compound	space group	system	functional	remark	volume per atom [Å³/atom]	expt.
W3MoS6Se2	P3m1, #156	uniaxial [11-20] strain of -1.5%	optB88-vdW	-	19	-
NaPbI3	Pm-3m, #221	-	GGA-PBE	-	51	-
HfTaSi3Ge	Cm, #8	-	PET-OMat-S (machine-learned potential)	-	16	-
CaPdF6	R-3, #148	-	GGA-PBE	doubtful	16	volume = 14.18 Å³/atom (diffraction)
In2Al3As5	C2, #5	-1% (001) biaxial strain	SevenNet-l3i5+D3(BJ) (machine-learned potential)	-	25	-
delafossite AgInO2	-	-	PBE+D3(BJ)	-	15	volume = 14.63 Å³/atom (diffraction)
Ag2Sb	P4/nmm, #129	-	GGA-PBEsol	-	20	-
rutile GeO2	P4_2/mnm, #136	-	r²SCAN	-	9	volume = 9.21 Å³/atom (diffraction)
Sr2AsF	P4/mmm, #123	-1% (001) biaxial strain	LDA	-	24	-
Ba3ZrSn2O9	Cmmm, #65	-0.75% (001) biaxial strain	SevenNet-0 (machine-learned potential)	-	15	-
La2PtAlSn2	Imm2, #44	+2.4% (001) biaxial strain	SevenNet-l3i5 (machine-learned potential)	-	27	-
GeSiO4	P2, #3	-	GGA-PBE	-	14	-
Ba2ZrTiO6	P4/mmm, #123	uniaxial [001] strain of +2.4%	rigid-ion Morse (force field)	-	14	-
K2GeAs2	Ibam, #72	+2% (001) biaxial strain	MACE-MPA-0 (machine-learned potential)	-	32	unstrained K2GeAs2 (Ibam): volume = 30.58 Å³/atom (diffraction)
Na3As-type K3As	P6_3/mmc, #194	-	PET-OMAD-S (machine-learned potential)	-	36	volume = 36.99 Å³/atom (diffraction)
ScY2AlO6	R3, #146	-	MACE-MPA-0 (machine-learned potential)	-	12	-
Li4Mg2PbSn	R-3m, #166	-	GGA-PBE	-	19	-
YNbO4	P2_1, #4	-2% (001) biaxial strain	r²SCAN	-	12	unstrained YNbO4 (C2/c): volume = 12.22 Å³/atom (diffraction)
RuCoRh	I4mm	-	GGA-PBEsol	-	12	-
ScP	P6_3/mmc, #194	-	MACE-MPA-0 (machine-learned potential)	-	19	ScP (Fm-3m): volume = 18.74 Å³/atom (diffraction)
Mg2SnHfO6	R3	-	MACE-MPA-0 (machine-learned potential)	-	12	-
Mg4H7F	Amm2, #38	uniaxial [010] strain of -0.5%	GGA-PBEsol	-	10	-
GaAlAsSb	R3m	-1% uniaxial strain along [0001]	LDA	-	25	-
Zr3Ti2O10	I4/mmm, #139	-	rigid-ion Morse (force field)	-	11	-
GeSi2O6	C2, #5	-0.8% (001) biaxial strain	rigid-ion Morse (force field)	-	14	-
Ca2ScNbO6	I4/m, #87	-	SevenNet-l3i5 (machine-learned potential)	-	13	-
AuCuIn	Cmcm, #63	-1% (001) biaxial strain	GGA-PBE	-	17	-
Ti3Ag	Pm-3m, #221	-	r²SCAN	-	17	Ti3Ag (P4/mmm): volume = 17.31 Å³/atom (diffraction)
LaFe2P2	I4/mmm	+1.6% biaxial strain in the (001) plane	MACE-MPA-0 (machine-learned potential)	-	16	-
ZrSe	P6_3/mmc, #194	-	GGA-PBEsol	-	19	-
Cr2NF	R-3m	-	GGA-PBEsol	doubtful	10	-
orthorhombic MgGeN2	-	-	GGA-PBEsol	-	12	-